Task: estimate the DFT-PBE result for ScVZn2 [P4/mmm].
Answer: density of states within about 0.2 eV of the Fermi energy 0.809 states/eV per atom, average Fermi velocity 2.083 10⁵ m/s, spin polarisation near the Fermi level -17.10 % and largest on-site spin moment 1.327 Bohr magnetons

Measurements on Fe0.25Co0.25Ni0.25Pt0.25 (alloy, Fm-3m) find a saturation moment per atom of 1.456 μB (50 K, isothermal magnetization curve).
Task: estimate the DFT-r2SCAN result for orthorhombic FeCoPtNi intermetallic [Pmmm].
Answer: magnetization M 1.48 μ_B/atom

Task: estimate the DFT-PBE result for monoclinic cadmium tin oxide CdSn3O4 [Cm].
Answer: density 6.061 g/cm^3, average nearest-neighbour interatomic distance 2.161 angstrom, unit-cell parameter a 14.08 angstrom, cell length b 3.334 angstrom, unit-cell parameter c 6.536 angstrom and cell angle beta (conventional cell) 108.0 °

Q: What does DFT-PBEsol give for tetragonal TiWRu2 intermetallic [P4/mmm]?
A: The bulk modulus K is 280 GPa.

Task: estimate the rVV10 result for rhombohedral ordered Si0.6Ge0.4 [R-3m].
Answer: computed VBM–CBM gap 0.00 eV

In experiments on AlLiGe (F-43m), a = 5.977 Å (MgAgAs type).
Q: What does DFT-PBEsol give for half-Heusler AlLiGe?
A: The unit-cell parameter a is 5.983 angstrom, the density is 3.305 g/cm^3 and the average nearest-neighbour interatomic distance is 2.591 angstrom.

Task: estimate the PW91 result for α-ditantalum carbide (+1% biaxial strain in the (0001) plane) (remark: doubtful).
Answer: average Fermi velocity 4.032 10⁵ m/s

Q: What does DFT-PBE give for monoclinic NiSc3B2C2 [C2/m]?
A: The mean atomic volume is 12.1 Å³ per atom.

Q: What does LAK give for TiSiO4 [P-421m] (on the lattice of GeSiO4)?
A: The computed VBM–CBM gap is 2.25 eV.

Task: estimate the DFT-r2SCAN result for Ba2Sn3 [Immm].
Answer: computed VBM–CBM gap 0.00 eV

Q: What does DFT-PBE give for orthorhombic barium calcium titanium oxide BaCaTi2O6 [Amm2]?
A: The mean atomic volume is 13.4 Å³ per atom.

Q: What does LAK give for monoclinic platinum palladium silicide Pt3PdSi4 [Pm]?
A: The density of states within about 0.2 eV of the Fermi energy is 0.238 states/eV per atom.

Q: What does PBE+D3(BJ) give for triclinic sodium lithium copper oxide NaLiCu2O4 [P-1] (remark: doubtful: it includes the strain energy of another functional's geometry)?
A: The E_form is -1.06 eV atom⁻¹.

In the lab, MoWS2Se2 (alloy, P63/mmc) shows an optical gap of 1.74 eV (nanostructure, UV-Vis absorbance).
Q: What does PBE0@PBE give for monoclinic MoWS2Se2 [Pm] (+3% biaxial strain in the (001) plane, other dimensions held)?
A: The computed VBM–CBM gap is 1.56 eV.

Task: estimate the PET-MAD-S 1.6 (machine-learned potential) result for monoclinic Zr6CN5 [C2/m] (+1.5% biaxial strain in the (010) plane, other dimensions held).
Answer: strain energy 9.403 meV per atom and average in-plane stress (tensile positive) 7.803 GPa

Q: What does PW91 give for PtGe4Se2Te3 [Cm]?
A: The computed VBM–CBM gap is 0.00 eV.

Experiment gives SrNbO3 (Pm-3m) a = 4.02 Å (cubic perovskite).
Task: estimate the DFT-PBE result for cubic perovskite SrNbO3 [Pm-3m].
Answer: unit-cell parameter a 4.056 angstrom, density 5.688 g/cm^3, average nearest-neighbour interatomic distance 2.196 angstrom, shortest Sr–X distance (X in the first shell) 2.868 angstrom and longest Sr–neighbour distance in the first coordination sphere 2.868 angstrom

Task: estimate the DFT-r2SCAN result for trigonal GeTiO4 [P321] (on the lattice of GeSiO4).
Answer: average nearest-neighbour interatomic distance 1.738 angstrom and Ti-site bond length averaged over the 4 nearest neighbours 1.783 angstrom

Q: What does DFT-PBE give for trigonal cesium thallium hafnium fluoride CsTlHfF6 [P3m1] (remark: doubtful)?
A: The electron band mass is 1.06 m0.

Task: estimate the DFT (LDA) result for orthorhombic NiPtGeSi [Pmn2_1].
Answer: density of states at the Fermi energy 0.311 states/eV per atom

Q: What does DFT-PBEsol give for rhombohedral lanthanum yttrium aluminum oxide LaYAl2O6 [R32]?
A: The electron band mass is 1.25 m0.

Task: estimate the DFT-PBE result for trigonal indium gallium aluminum nitride InGaAl2N4 [P3m1] (+1% uniaxial strain along [0001]).
Answer: strain energy 1.124 meV per atom and uniaxial stress (tension positive) 3.080 GPa

Q: What does PET-OMat-S (machine-learned potential) give for cubic ordered AlAs0.25Sb0.75 [P-43m]?
A: The bulk modulus K is 52 GPa.

Task: estimate the DFT-PBEsol result for monoclinic Ga3AlN2Sb2 [Cm] (at 1.5 GPa).
Answer: unit-cell parameter a 11.83 angstrom, cell length b 3.073 angstrom, unit-cell parameter c 8.782 angstrom, density 6.089 g/cm^3, average nearest-neighbour interatomic distance 2.136 angstrom and shortest Al–X distance (X in the first shell) 1.925 angstrom

Task: estimate the LAK result for trigonal AlGaNSb [P3m1].
Answer: density of states within about 0.2 eV of the Fermi energy 0.331 states/eV per atom

Task: estimate the DFT (LDA) result for cubic TmZn intermetallic [Pm-3m].
Answer: E_form -0.36 eV atom⁻¹

Q: What does DFT-PBEsol give for tetragonal SnCdSeTe [P4/mmm]?
A: The density of states within about 0.2 eV of the Fermi energy is 0.239 states/eV per atom and the average Fermi velocity is 6.409 10⁵ m/s.

Task: estimate the r²SCAN+rVV10 result for a two-dimensional crystal of tungsten rhenium selenide WReSe4 (+3.6% biaxial strain in its plane).
Answer: density of states within about 0.2 eV of the Fermi energy 0.325 states/eV per atom

Q: What does SevenNet-l3i5 (machine-learned potential) give for rhombohedral titanium indium oxide TiInO3 [R3c]?
A: The elastic constant C44 is 39.94 GPa.

Task: estimate the GFN1-xTB (tight binding) result for SnGeSi8 [R3m] (+1.5% biaxial strain in the (0001) plane).
Answer: strain energy 4.916 meV per atom and average in-plane stress (tensile positive) 2.230 GPa

Task: estimate the DFT-PBEsol result for 6H-carborundum [P6_3mc] (+1% biaxial strain in the (0001) plane).
Answer: out-of-plane strain ε_⊥ for the (0001) orientation -0.206 %

As measured, CdS (phase not stated) has a hole mass of 0.8 m_e (weighted average).
Task: estimate the DFT-r2SCAN result for hawleyite (cadmium(II) sulfide).
Answer: m_h* (harmonic average over directions) 0.346 m0